formula & symmetry & system & functional & remark & result & observed \\
\hline
W2CoNiAl4 & P4mm & - & PBEsol+DMFT & - & largest screened d-shell local moment in the paramagnetic phase 0.169 Bohr magnetons; max. instantaneous d moment 1.328 Bohr magnetons; quasiparticle mass renormalization 1.115 & - \\
Pb$_3$ZrTi$_2$O$_9$ & Pm & - & PBEsol & - & formation energy from the elements -2.42 eV/atom & - \\
NaCa$_2$BiO$_5$ & Immm & - & HSE06 & - & formation energy from the elements -1.87 eV/atom & - \\
Zn$_2$Ni$_{12}$CuAg & Cmmm & biaxial ε$_∥$ = -0.75%, (001) plane & PBEsol & - & magnetization M 0.30 μ_B/atom & - \\
Lu2Si2O7 & C2/m & at 4.5 GPa & r2SCAN & - & m$_e$* 0.49 mₑ & - \\
Zr$_3$W$_2$ & I4/mmm & - & HSE06 & - & softest optical mode frequency at q = 0 (negative if unstable) 64.33 cm-1 & - \\
Rb$_2$LaBiS$_4$ & P2/m & - & SevenNet-l3i5 (machine-learned potential) & - & incompressibility 37 GPa & - \\
MnB$_4$ & Immm & magnetic ordering: UUD & LDA & - & magnetization M 0.03 μ_B/atom & - \\
PbZrO$_3$ & R$\bar{3}$c & - & HSE06 & - & volume per atom 14.1 Å³/atom & PbZrO3 (Pbam): volume 14.25 Å³/atom (300 K, diffraction) \\
Hf2Zr2TiO10 & R3m & - & r2SCAN & - & formation energy from the elements -3.64 eV/atom & - \\
AgLiAl$_2$Te$_4$ & I$\bar{4}$ & - & PET-OMat-S (machine-learned potential) & - & formation energy from the elements -0.55 eV/atom & - \\
Fe$_4$As$_5$O$_{13}$ & P$\bar{1}$ & - & r2SCAN & not the ground state & volume per atom 13.5 Å³/atom & volume 13.43 Å³/atom (diffraction) \\